compound	space group	experiment	theory	remark	result
Cr2GaC	P6_3/mmc	a = 2.88, c = 12.61 Å	optB88-vdW	-	a-axis lattice constant 2.885 angstrom; c-axis length 12.461 angstrom
Al2SiO4(OH)2	Pnma	-	r2SCAN meta-GGA	-	a-axis lattice constant 8.957 angstrom; b lattice parameter 8.529 angstrom; c-axis length 4.669 angstrom
Cs3Cu2I5	Pnma	a = 10.147, b = 11.675, c = 14.386 Å (diffraction, on the paper's own axes)	RPBE	it relaxed far from the starting structure	a-axis lattice constant 11.028 angstrom; b lattice parameter 12.151 angstrom; c-axis length 15.803 angstrom
NaAsSe2	Pbca	a = 5.83, b = 24.27, c = 11.82 Å (diffraction, on the paper's own axes)	r²SCAN-L	-	a-axis lattice constant 5.870 angstrom; b lattice parameter 24.299 angstrom; c-axis length 11.942 angstrom
half-Heusler LuPtBi	F-43m	a = 6.586 Å (295 K, powder X-ray diffraction refinement)	vdW-DF-cx	-	a-axis lattice constant 6.592 angstrom
HoIr2	Fd-3m	a = 7.49 Å (C15 Cu2Mg type)	PBE+D3	-	a-axis lattice constant 7.490 angstrom
cubic Laves phase YRh2	-	a = 7.459 Å (C15 Cu2Mg type)	HSE06 hybrid DFT	-	a-axis lattice constant 7.475 angstrom
Bi2MnTe4	R-3m	a = 4.328, c = 40.912 Å (single crystal, single-crystal X-ray diffraction)	SCAN	-	a-axis lattice constant 4.313 angstrom; c-axis length 41.878 angstrom
Ba2YInSe5	Cmc2_1	a = 4.252, b = 18.74, c = 13.271 Å (153 K, diffraction, on the paper's own axes)	RPBE	-	a-axis lattice constant 4.350 angstrom; b lattice parameter 19.559 angstrom; c-axis length 13.708 angstrom
K2O2	Cmce	a = 6.736, b = 7.001, c = 6.479 Å (diffraction, on the paper's own axes)	vdW-DF-cx	-	a-axis lattice constant 6.742 angstrom; b lattice parameter 6.956 angstrom; c-axis length 6.406 angstrom
CdSb	Pbca	a = 6.47 Å (300 K, on the paper's own axes)	r²SCAN+D4	-	a-axis lattice constant 6.506 angstrom; b lattice parameter 8.291 angstrom; c-axis length 8.591 angstrom
NaCl-type NaBr	-	a = 5.96 Å (rock-salt (B1), 298 K)	optB88-vdW	-	a-axis lattice constant 5.945 angstrom
Ba5In4Te4S7	Imm2	a = 4.376, b = 39.11, c = 7.345 Å (293 K, diffraction, on the paper's own axes)	MS2	-	a-axis lattice constant 4.392 angstrom; b lattice parameter 39.268 angstrom; c-axis length 7.402 angstrom
rock salt KF	-	a = 5.33 Å (sodium chloride structure, 298 K)	r2SCAN meta-GGA	-	a-axis lattice constant 5.330 angstrom
TiOBr	Pmmn	a = 3.485 Å (short in-plane axis, on the paper's own axes)	r²SCAN+D4	-	a-axis lattice constant 3.493 angstrom; b lattice parameter 3.766 angstrom; c-axis length 8.610 angstrom
full-Heusler Co2VGa	-	a = 5.779 Å (Heusler)	r²SCAN+D3	-	a-axis lattice constant 5.689 angstrom
BaMn2As2	I4/mmm	a = 4.169, c = 13.473 Å (tetragonal ThCr2Si2-type, single crystal, 293 K, single-crystal x-ray diffraction)	AM05	-	a-axis lattice constant 4.009 angstrom; c-axis length 13.032 angstrom
sillenite-type Bi12GeO20	-	a = 10.146 Å (cubic, 298 K)	vdW-DF-cx	-	a-axis lattice constant 10.113 angstrom
Dy2O3	Ia-3	a = 10.65 Å (D5_3 (bixbyite type), diffraction)	SCAN	-	a-axis lattice constant 10.552 angstrom
Na2SrGeS4	R3c	a = 23.543, c = 6.946 Å (296 K, diffraction)	B3LYP	-	a-axis lattice constant 24.099 angstrom; c-axis length 7.065 angstrom
CsCl-type TmAu	-	a = 3.52 Å (diffraction)	r²SCAN+rVV10	-	a-axis lattice constant 3.502 angstrom
Li2CdGeS4	Pmn2_1	a = 7.737, b = 6.85, c = 6.369 Å (296 K, diffraction, on the paper's own axes)	BEEF-vdW	-	a-axis lattice constant 7.876 angstrom; b lattice parameter 6.887 angstrom; c-axis length 6.474 angstrom
RbBO2	R-3c	a = 13.21, c = 7.78 Å	vdW-DF-cx	-	a-axis lattice constant 13.223 angstrom; c-axis length 7.604 angstrom
witherite (BaCO3)	Pnma	a = 6.434, b = 5.315, c = 8.904 Å (diffraction, on the paper's own axes)	vdW-DF-cx	-	a-axis lattice constant 6.307 angstrom; b lattice parameter 5.324 angstrom; c-axis length 8.894 angstrom
L21 Rh2CuSn	-	a = 6.146 Å (L21 Heusler, powder, 298 K)	BEEF-vdW	-	a-axis lattice constant 6.251 angstrom
filled skutterudite EuRu4Sb12	-	a = 9.282 Å (X-ray diffraction)	LAK	-	a-axis lattice constant 9.510 angstrom
La3S4	I-43d	a = 8.748 Å (Th3P4 type)	rVV10	-	a-axis lattice constant 8.813 angstrom
YNiGe3	Cmmm	a = 4.06, b = 21.529, c = 4.063 Å (SmNiGe3-type orthorhombic, powder XRD, on the paper's own axes)	PBE+D3	-	a-axis lattice constant 4.063 angstrom; b lattice parameter 21.507 angstrom; c-axis length 4.039 angstrom
K2SiO3	P21/c	-	HSE06 hybrid DFT	it relaxed far from the starting structure	a-axis lattice constant 6.270 angstrom; b lattice parameter 13.203 angstrom; c-axis length 15.790 angstrom; β angle 108.09 °
LiNiPO4	Pnma	a = 10.032, b = 5.852, c = 4.678 Å (olivine, powder XRD, on the paper's own axes)	HSEsol	-	a-axis lattice constant 9.941 angstrom; b lattice parameter 5.790 angstrom; c-axis length 4.637 angstrom
3R-LaCuO2	-	a = 3.833, c = 17.092 Å (delafossite)	HSE06 hybrid DFT	-	a-axis lattice constant 3.834 angstrom; c-axis length 17.034 angstrom
Sr-åkermanite (Sr2MgSi2O7)	P-421m	a = 8.01, c = 5.164 Å (powder X-ray diffraction)	r²SCAN0	-	a-axis lattice constant 7.976 angstrom; c-axis length 5.141 angstrom